At the AM05 level, KRb3Sr4Bi4 [I4mm] (+1.2% biaxial strain in the (001) plane) shows a calculated direct band gap of 0.692 eV.
According to SevenNet-l3i5 (machine-learned potential), Cs₂H₂SSe [No. 6] (remark: doubtful: it relaxed to a cell whose proportions differ from the given one's by over 8%) has a bulk modulus B of 9 GPa.
According to Stillinger-Weber (force field), ordered Zn₀.₅Cd₀.₅S₀.₂₅Te₀.₇₅ [No. 5] has a V/N of 28.6 Å³ per atom.
According to SCAN+rVV10, La₃Y₃InGa₂Ge₃ [No. 5] (remark: doubtful: it includes the strain energy of another functional's geometry) has a mixing energy relative to LaYGaGe and LaYInGe in the Amm2 structure of 5.449 meV per atom.
According to PET-MAD-S 1.6 (machine-learned potential), Ti₇Ir [No. 200] (remark: without LO-TO splitting) has a highest phonon wavenumber at q = 0 (without LO–TO splitting) of 314 1/cm.
At the r2SCAN+SOC level, Ti6Zn2Al3In [I4mm] shows a calculated VBM–CBM gap of 0.00 eV.
At the r2SCAN meta-GGA level, Cs₂ZrCl₆ [No. 164] (+1.5% [11̄00] uniaxial strain) shows a strain-induced change in total energy of 0.536 meV per atom and a stress along the uniaxial loading direction (positive for tension) of 0.358 GPa.
At the PET-OMAD-S (machine-learned potential) level, ordered Sn₀.₂₅Si₀.₇₅ [No. 156] (+0.75% isotropic strain within the (0001) plane) shows a strain-induced change in total energy of 1.195 meV per atom and a mean in-plane stress (negative in compression) of 1.096 GPa.
At the MACE-MPA-0 (machine-learned potential) level, BaSr₂Ca₂Mg [No. 119] shows a Hill shear modulus of 7.67 GPa, a VRH Young's modulus of 19.46 GPa, a maximum zone-centre phonon frequency ω_max of the modelled cell of 160.7 1/cm, a mixing energy relative to BaCa₄Mg and BaSr₄Mg in the P4/mmm structure of 9.95 meV per atom, a νH of 0.269 and a longitudinal sound velocity vl (polycrystalline) of 3.108 km/s.
At the SevenNet-0 (machine-learned potential) level, K₃Au₂I [No. 123] shows a V/N of 35.5 Å³ per atom.
At the HSE06 hybrid DFT level, In₄N₂PSb [No. 156] (-3% isotropic strain within the (0001) plane) (remark: doubtful) shows a strain-induced change in total energy of 16.23 meV per atom.
At the TPSS level, wurtzite InP [P63mc] shows a calculated direct band gap of 0.673 eV. Measurements on InP (P63mc) find a band gap of 1.42 eV (nanostructure, 300 K, photoluminescence).
According to PBEsol+DMFT, Ca₂CuN₂ [No. 12] has a largest lasting magnetic moment of any d shell in the paramagnetic regime of 0.000 μB and a max. d-shell μ_inst of 0.469 μB.
According to DFT (PBEsol), ordered Sn₀.₅Si₀.₅S₂ [No. 82] has a V/N of 24.6 Å³ per atom.
At the mBEEF level, TaNiCuAl [F-43m] (on the lattice of TaIrCuAl) shows a magnetization M of 0.00 μ_B/atom.
At the DFT-LDA level, Tl₂SBr₂Cl₄ [No. 139] shows a Debye temperature from elastic constants of 175.8 K.
At the HSE06+D3(BJ) level, AsP [No. 164] (at p = 6 GPa) shows a frequency of the lowest Γ-point optical mode (negative values denote imaginary frequencies) of 76.16 1/cm.
According to DFT (PBEsol), Tl₂ZnSiTe₄ [No. 121] (remark: doubtful: the gap is so narrow that the bands may be inverted) has a harmonic mean of the directional hole effective masses of 0.393 m_e.
According to MACE-MPA-0 (machine-learned potential), CoCu₈ [No. 139] has a second-order elastic constant C44 of 86.20 GPa, a νH of 0.332, a longitudinal sound velocity vl (polycrystalline) of 4.793 km/s, a S-wave velocity of the polycrystalline material of 2.404 km/s and a Debye temperature from elastic constants of 351.4 K.
At the r2SCAN meta-GGA level, BeCdSe2 [Pmn21] shows an effective mass of electrons of 0.18 m_e.
At the PET-OMat-S (machine-learned potential) level, SrIn₂H₂ [No. 164] shows a bulk modulus B of 34 GPa.
According to PET-OMat-S (machine-learned potential), Y₃HfCu₂ [No. 123] has a bulk modulus B of 67 GPa.
At the r2SCAN meta-GGA level, CrB-type YGe [No. 63] (remark: without LO-TO splitting) shows a highest phonon wavenumber at q = 0 (without LO–TO splitting) of 207 1/cm.
According to DFT (PBEsol), RbK₂ScCl₆ [No. 148] (+0.5% [112̄0] uniaxial strain) (remark: without LO-TO splitting) has a highest phonon wavenumber at q = 0 (without LO–TO splitting) of 282 1/cm.
According to HISS, AlCu [No. 65] has a calculated VBM–CBM gap of 0.00 eV. As measured, AlCu (body-centered orthorhombic) has a band gap of 0 eV (metallic, no gap).
According to r2SCAN+D3(BJ), tetragonal antiperovskite Li₂HOCl has a frequency of the lowest Γ-point optical mode (negative values denote imaginary frequencies) of 175.1 1/cm.
At the r2SCAN meta-GGA level, ordered Sc₂Hf₀.₅Ti₀.₅Ir₃ [No. 12] (+1% isotropic strain within the (100) plane) shows a calculated VBM–CBM gap of 0.00 eV.
According to r2SCAN meta-GGA, Hf₄PtCo [No. 123] has a magnetization M of 0.14 μ_B/atom.
According to r2SCAN meta-GGA, Cd₄Zn₂Se₂Te₃S [No. 1] (-1% isotropic strain within the (100) plane) (remark: without LO-TO splitting) has a highest phonon wavenumber at q = 0 (without LO–TO splitting) of 286 1/cm.
According to HSE06 hybrid DFT, Cu₂CdGeS₂Se₂ [No. 42] has a calculated VBM–CBM gap of 1.22 eV.
At the MACE-MPA-0 (machine-learned potential) level, GdScO₂ [No. 166] (at p = 8 GPa) (remark: without LO-TO splitting) shows a highest phonon wavenumber at q = 0 (without LO–TO splitting) of 614 1/cm.
At the r2SCAN meta-GGA level, ordered Sc₀.₂₅In₀.₂₅Al₀.₅N [No. 10] (remark: doubtful) shows a harmonic mean of the directional hole effective masses of 0.577 m_e.